Calculated properties

Compound, Space group, Case, Functional, Remark, Top optical phonon [cm⁻¹], experiment
Al2 N1 P1, No. 160, "[0001], [1-100] shear strain component = +2.25%", PBE+D3(BJ), without LO-TO splitting, 646, -
Mg2 O5 Zn3, No. 119, -, rigid-ion Morse (force field), without LO-TO splitting, 682, -
YGa2N3, P3m1, -, PET-OMat-S (machine-learned potential), without LO-TO splitting, 670, -
zinc-blende CdTe, F-43m, -, Stillinger-Weber (force field), without LO-TO splitting, 170, highest zone-centre phonon = 141 cm⁻¹ (Raman scattering)